Simulation summary

| formula | symmetry | system | functional | remark | result | experiment |
|---|---|---|---|---|---|---|
| LaFe9In2 | P4/mbm | - | PBE | - | max. atomic spin moment ms 2.520 μ_B | - |
| Be4TeO7 | F-43m | - | GW (G0W0 from PBEsol) | - | theoretical Eg^dir 4.068 eV | - |
| TaWMo2P4 | Pmm2 | - | PET-MAD-S 1.6 (machine-learned potential) | - | V/N 15 A^3/atom | - |
| ordered GeS0.25Se1.75 | C2 | biaxially strained by +1.5% in the (010) plane | PBE | doubtful | harmonic mean of the directional hole effective masses 0.550 mₑ | - |
| B1 InN | - | - | PBEsol | without LO-TO splitting | highest Γ-point phonon frequency 273 cm⁻¹ | InN (F-43m): highest zone-centre phonon 457 cm⁻¹ (film, Raman scattering) |
| face-centered cubic Pt | - | - | SevenNet-0 (machine-learned potential) | - | V/N 16 A^3/atom | volume 15.09 Å³/atom (diffraction) |
| MoO3-II | P21/m | - | r2SCAN+rVV10 | doubtful: it includes the strain energy of another functional's geometry | formation energy -2.1 eV atom⁻¹ | MoO3 (orthorhombic MoO3 type, Pnma): formation enthalpy -180.3 kcal/mol, or -1.955 eV/atom (298 K) |
| TaCu | P4/mmm | - | PBE | - | density of states within about 0.2 eV of the Fermi energy 0.905 states/eV per atom; average electron speed at the Fermi level 4.899 10⁵ m/s; G_Hill 55.74 GPa; Young's modulus (Voigt–Reuss–Hill average) 151.3 GPa; c11 241.9 GPa; c12 158.0 GPa | - |
| ordered W0.75Mo0.25S2 | P-6m2 | - | LDA | - | theoretical Eg^dir 1.504 eV | W0.75Mo0.25S2 (alloy, P63/mmc): optical gap 1.9 eV (1 layer, reflectance contrast at room temperature) |
| Ca3SSe2 | P-6m2 | P-6m2 order with 25% unlike pairs | PBE | - | relative energy vs. the P-6m2 ordering with 38% heteroatomic pairs -10.08 meV atom⁻¹ | - |
| Ga5AlP6 | Cm | ε = -3% along [010], all other strain components zero | PBE | doubtful | effective mass of electrons 0.35 mₑ | - |
| ordered Sc0.5Al0.5N | P3m1 | at the lattice parameters of GaAlN2 | GW (G0W0 from PBE) | - | theoretical Eg^dir 4.311 eV | - |
| NbMo2WSe8 | Pmm2 | biaxially strained by +0.75% in the (010) plane | r2SCAN+D3(BJ) | - | V/N 21 A^3/atom | - |
| NbS2 | P-3m1 | biaxially strained by +3% in the (0001) plane | PBE+D3(BJ) | - | V/N 19 A^3/atom | - |
| ordered BaZr0.5Ti0.5O3 | P4/mmm | biaxially strained by +2% in the (100) plane | rigid-ion Morse (force field) | - | V/N 14 A^3/atom | - |
| gamma-SnF2 | - | biaxially strained by -1% in the (001) plane | PBEsol | - | lowest optical phonon frequency at Γ (imaginary shown as negative) 33.17 cm⁻¹; ε∞ (isotropic average) 3.719; isotropically averaged refractive index n(λ → ∞) 1.929; Δn (ne − no) 0.003 | - |
| In3P2As | Imm2 | - | PBEsol | doubtful: the gap is so narrow that the bands may be inverted | effective mass of electrons 0.02 mₑ | - |
| SrAlSiH | P3m1 | at the lattice parameters of SrAlGeH | r2SCAN | - | bulk modulus B 53 GPa | - |
| CoPt2NiV4 | Pm | - | PBE | - | average V-site bond length (first coordination sphere) 2.626 angstrom | - |
| TaSiCSn | Pmm2 | biaxially strained by -0.8% in the (001) plane | PBE | - | theoretical electronic band gap 0.0 eV | - |
| ordered PbHf0.5Zr0.5O3 | I4/m | - | SevenNet-0 (machine-learned potential) | - | lowest optical phonon frequency at Γ (imaginary shown as negative) -89.09 cm⁻¹ | - |
| AuCuIn2Sn4 | P-3m1 | biaxially strained by -1.6% in the (10-10) plane | r2SCAN | - | density of states within about 0.2 eV of the Fermi energy 0.343 states/eV per atom; strain-induced change in total energy 2.427 meV atom⁻¹; average in-plane stress (tensile positive) -0.975 GPa | - |
| Tl | P63/mmc | - | PBEsol | - | density of states within about 0.2 eV of the Fermi energy 0.423 states/eV per atom; average electron speed at the Fermi level 11.37 10⁵ m/s; G_Hill 6.44 GPa; Young's modulus (Voigt–Reuss–Hill average) 18.23 GPa; c11 39.10 GPa; c12 33.71 GPa | shear modulus 2.7 GPa, Young's modulus 7.9 GPa (293 K, low reliability), C11 41.9 GPa (hexagonal, single crystal, 298 K), C12 35.4 GPa (single crystal, 300 K) |
| CoPtNi2Si4 | Pm | - | SevenNet-0 (machine-learned potential) | - | G_Hill 46.97 GPa; Young's modulus (Voigt–Reuss–Hill average) 128.8 GPa; ν (Hill average) 0.371; speed of sound (longitudinal, polycrystalline) 5.412 km/s; S-wave velocity of the polycrystalline material 2.451 km/s; θD from elastic constants 351.3 K | - |
| InAuS3 | Cc | biaxially strained by +0.75% in the (001) plane | HSE06@PBE | - | theoretical electronic band gap 2.0 eV | - |
| ordered InTe0.25Se0.625S0.125 | - | nanosheet, uniaxial strain of +1.5% in the sheet plane, transverse to the shortest primitive vector | PBEsol | - | electron affinity (EA) 4.4 eV | - |
| Au2Ag | P63/mmc | at the lattice parameters of Au2In | LDA | - | density of states within about 0.2 eV of the Fermi energy 0.276 states/eV per atom | - |
| LiBaGaF6 | P-31c | uniaxially strained by +1% along [0001] | PBE | - | strain-induced change in total energy 0.190 meV atom⁻¹; uniaxial stress (+ tensile, − compressive) 0.585 GPa | - |
| TiTaC2 | R-3m | - | PBE | - | density of states within about 0.2 eV of the Fermi energy 0.305 states/eV per atom; average electron speed at the Fermi level 6.622 10⁵ m/s; Drude ħω_p (rms average over x, y and z) 6.088 eV; ħω_p,ab 6.035 eV; intraband plasma frequency ωp (E ∥ c) 6.195 eV; ⟨ρλ⟩ (orientational average) 9.545 10⁻¹⁶ Ω m² | - |
| ordered Ga0.5In0.5P0.5Sb0.5 | C2/m | - | PBEsol | - | theoretical electronic band gap 0.0 eV | - |
| ordered Ba0.5Sr0.5H2 | P4/mmm | - | PET-MAD-S 1.6 (machine-learned potential) | - | formation energy -0.6 eV atom⁻¹ | - |
| MgCd2NiO4 | P3m1 | - | LDA | - | density of states within about 0.2 eV of the Fermi energy 0.257 states/eV per atom; near-EF spin polarization -66.39 %; max. atomic spin moment ms 1.462 μ_B | - |